DFT results

Within HISS, KInC2O6 [R-3] (+1.6% biaxial strain in the (0001) plane) is found to have an average volume per atom of 13.2 Å^3/atom.
SrYAgSe3 [Cmcm, orthorhombic] was studied in GGA-PBEsol, where its average volume per atom equals 24.6 Å^3/atom.
Within r²SCAN+D3(BJ), Sr3Sc2O5S [P4/mmm, tetragonal] (+2.25% isotropic strain within the (001) plane) is found to have an average volume per atom of 16.4 Å^3/atom.
Experimentally, InBr3 (C2/m) has a volume of 30.33 Å³/atom (diffraction). Within HSE06+D3, indium(III) bromide [C2/m, monoclinic] is found to have an average volume per atom of 32.6 Å^3/atom.